Calculated properties

Calculations on SnSiO4 [I4_1/amd] with HSE06@PBE yield a calculated largest gap near E_F of 3.723 eV and a calculated HOMO-LUMO gap of 3.723 eV.

Calculations on the (11-20) surface of InGa2P2Sb [P3m1] (4.1 Å film) with revPBE (remark: doubtful: it includes the strain energy of another functional's geometry) yield a specific surface energy of 0.22 J m-2.

Calculations on a (010)-oriented WZrSi surface [Ima2] (12.5-Å-thick slab) with WC yield a density of states N(E) averaged over approximately E_F ± 0.2 eV of 0.788 states/eV per atom.

With GGA-PBEsol, we obtain for B substituting for C (site 3 of 4) in Hf6TaC7 [C2/m] (7.14% B) a density of states N(E) averaged over approximately E_F ± 0.4 eV of 0.186 states/eV per atom.

Calculations on Na3Sn [I4/mmm] with r2SCAN meta-GGA yield a density of states N(E) averaged over approximately E_F ± 0.4 eV of 0.385 states/eV per atom.

In experiments on ZnTe (F-43m), the electron affinity is 3.53 eV. Calculations on the (110) surface of ZnTe [F-43m] (10.7 Å film) with GGA-PBEsol yield an electron affinity (EA) of 3.43 eV.

With GGA-PBE, we obtain for a neutral Pb vacancy (V_Pb) in PbInPt5 [P4/mmm] (relative to the pure elements, supercell of 28 atoms) an energy of formation of 3.28 eV.

With r2SCAN meta-GGA, we obtain for O at the N position (O_N) (next to 4 In and 2 Y) in In3YN4 [Pm-3m] (1 out of 16) a substitutional energy of -3.06 eV.

With GGA-PBEsol, we obtain for a neutral Ti vacancy (V_Ti) (site 2 of 2) in Ti2HfGeO8 [Pmmm] (relative to the pure elements, supercell of 36 atoms) an energy of formation of 15.25 eV.

Calculations on a (001)-oriented Sc2YN3 surface [Immm] (4.9-Å-thick slab) with r2SCAN meta-GGA yield a work function of 3.52 eV.

Calculations on a (10-10)-oriented AlInS3 surface [R-3] (3.7-Å-thick slab) with HSE06@PBE yield a calculated lowest direct band-gap energy E_dir of 2.985 eV.

Calculations on a free-standing 2D crystal of tetragonal PbO (1L) with DFT-LDA yield an E_vac − E_VBM of 4.71 eV.

Calculations on Ti2TaPd3Si3 [Amm2] with LAK yield a density of states N(E) averaged over approximately E_F ± 0.4 eV of 0.493 states/eV per atom.

Measurements on InSb (F-43m) find a band gap of 0.18 eV (cubic, 300 K). Calculations on zinc-blende InSb [F-43m] with r2SCAN+D4 (remark: doubtful: so small a gap may close between the k-points) yield a calculated energy gap of 0.09 eV.

Calculations on a (010)-oriented PtIrGeSi surface [P2_1/m] (3.6-Å-thick slab) with revPBE yield a work function of 4.51 eV.

Calculations on a neutral Si vacancy (V_Si) in W2SiGe [Pmm2] (32 atoms/cell) with GGA-PBE yield an average outward relaxation of the first-neighbor shell around the defect of -0.034 Å and a greatest distance moved by any host atom of 0.174 Å.

Calculations on the (100) surface of HfZrO4 [Pmmn] (7.2 Å film) with GGA-PBEsol yield an electron affinity (EA) of 2.35 eV.

In experiments on Ag (Fm-3m), the mean surface energy is 1.14 J/m² (crystal-vapour). Calculations on a (111)-oriented Ag surface (11.7-Å-thick slab) with SCC-DFTB (tight binding) yield a specific surface energy of 1.08 J m-2.

With GGA-PBEsol, we obtain for a (11-20)-oriented Al4P3As surface [R3m] (3.9-Å-thick slab) a specific surface energy of 0.76 J m-2.

Calculations on In3Lu2N5 [Immm] with optB88-vdW (remark: doubtful: it includes the strain energy of another functional's geometry) yield a formation energy from the elements of -0.86 eV/atom.

With DFT-LDA, we obtain for a neutral Br vacancy in tetragonal BiOBr [P4/nmm] (24-atom cell) (remark: doubtful) a cell spin magnetic moment of 0.320 Bohr magnetons and a maximum atom-resolved spin moment of 0.020 Bohr magnetons.

With GGA-PBEsol, we obtain for GaAl3N4 [Pm] a lattice parameter along the a axis of 5.417 Å, a cell parameter along the b axis of 3.130 Å, a lattice parameter c of 10.09 Å, a mass density of 4.014 g cm⁻³, an average nearest-neighbor distance ⟨d_NN⟩ of 1.897 Å and a lattice angle β of the conventional cell of 90.00 °.

Calculations on the (110) surface of NiAg [Pm-3m] (17.0 Å film) with GGA-PBE yield a calculated energy gap of 0.00 eV.

Experimentally, Al3Ta (I4/mmm) has a volume of 15.75 Å³/atom (293 K, diffraction). With PET-MAD-S 1.6 (machine-learned potential), we obtain for D022 Al3Ta a volume per atom of 15.6 Å³/atom.